Simulation summary

Task: estimate the r²SCAN+rVV10 result for the (0001) face of LiLa2Th2Te5 [R-3m, no. 166].
Answer: γ_surf 0.3 J/m^2

Q: What does DFT (r2SCAN) give for LaPdGe [Imm2]?
A: The ρ is 7.95 g cm⁻³, the E_compound − E_competing phases is 16 meV per atom, the cohesion energy is 4.97 eV atom⁻¹ and the Fermi-level density of states is 0.35 per eV per atom.

Q: What does DFT (r2SCAN) give for K2GeTeO6 [R3, no. 146]?
A: The stabilisation energy of the self-trapped hole relative to the delocalised hole is 1.13 eV and the ε_STH − ε_VBM is 2.84 eV.

Task: estimate the the study of a defect (r²SCAN+rVV10, against HSE06's band edges) result for a hydrogen interstitial defect in La2S3 [Pnma, no. 62].
Answer: defect formation energy at mid-gap under the most favorable growth conditions 0.71 eV

Q: What does r²SCAN+rVV10 give for Nb3ICl6 [I4/mmm, no. 139]?
A: The volume is 26 Å^3/atom.
As measured, Nb3ICl6 (Pa-3) has a volume of 24.87 Å³/atom (diffraction).

Task: estimate the r²SCAN+U+rVV10 result for CrOCl2 [Immm, no. 71] (remark: the magnetic order is undecided).
Answer: maximum local magnetic moment 1.83 μ_B, net magnetization 0.33 T, absolute value of the spin polarization at EF 100 % and energy by which FM order is favored over the best competing order 1 meV per magnetic atom

Q: What does r²SCAN+rVV10 give for Cs2Pd4In3 [P-3m1, no. 164]?
A: The E_f is -0.4 eV atom⁻¹.

Task: estimate the DFT (r2SCAN) result for the (201) face of HfZr2 [Cm, no. 8].
Answer: γ_surf 2.1 J/m^2

Q: What does VASP (PBEsol with hybrid band edges) give for phosphorus-doped ZnTe with a dopant concentration of 10^18 cm⁻³, grown at 600 °C and anion share 0.2?
A: The base-10 logarithm of the hole concentration per cm³ is 17.87, the log10(compensating charge concentration [cm^-3]) is 15.28, the log10 of the solid solubility limit in atoms/cm³ is 18.33 and the supersaturation in energy terms is -0.110 eV.

Task: estimate the r²SCAN+rVV10 result for Ca4AsCl5 [C2/m, no. 12].
Answer: volume 27 Å^3/atom

Q: What does DFT (r2SCAN) give for K3RhBr6 [P21/c]?
A: The net spin moment is 0.0 μB/atom.

Task: estimate the DFT (r2SCAN) result for ZrPtGa [Pnma].
Answer: volume 18 Å^3/atom

Q: What does our DFT code (r²SCAN) give for cadmium-doped GaAs with a dopant concentration of 10^19.1 cm⁻³, grown at 475 °C and anion share 0.7?
A: The base-10 logarithm of the hole concentration per cm³ is 19.10, the acceptor ionization energy is 0.0278 eV and the supersaturation in energy terms is 0.0341 eV.

Q: What does DFT (PBEsol) give for Co2VGa [Fm-3m]?
A: The ρ is 8.63 g cm⁻³ and the Fermi-level density of states is 0.44 per eV per atom.

Task: estimate the DFT (r2SCAN) result for LiZn2AlSe4 [I-4, no. 82].
Answer: E_f -1.0 eV atom⁻¹

Q: What does DFT (r2SCAN) give for the (001) surface of RbIr2Sb2 [I4/mmm]?
A: The γ_surf is 0.3 J/m^2.

Q: What does r²SCAN+rVV10 give for monoclinic YO(OH)?
A: The ρ is 4.63 g cm⁻³, the E_compound − E_competing phases is -26 meV per atom and the cohesion energy is 6.01 eV atom⁻¹.

Task: estimate the DFT (PBEsol) result for ThRhC2 [Amm2, no. 38].
Answer: volume 14 Å^3/atom

Q: What does DFT (r2SCAN) give for the (001) face of tetragonal CoSe [P4/nmm, no. 129]?
A: The γ_surf is 0.1 J/m^2.

Q: What does DFT (PBE) give for the (111) face of YMo2 [Fd-3m, no. 227]?
A: The E_vac − EF is 2.8 eV.

Q: What does DFT (r2SCAN) give for the (100) face of Sr2Pd6Tl [C2/m, no. 12]?
A: The γ_surf is 1.0 J/m^2.

Q: What does DFT (r2SCAN) give for Ba3Ta2O8 [R-3m, no. 166]?
A: The ρ is 6.59 g cm⁻³, the E_compound − E_competing phases is 51 meV per atom and the cohesion energy is 6.68 eV atom⁻¹.

Q: What does r²SCAN+rVV10 give for LiBaSb [Pnma, no. 62]?
A: The E_f is -1.1 eV atom⁻¹.

Q: What does HSE06+D3 give for Pb2BeO3 [P321]?
A: The E_f is -1.5 eV atom⁻¹.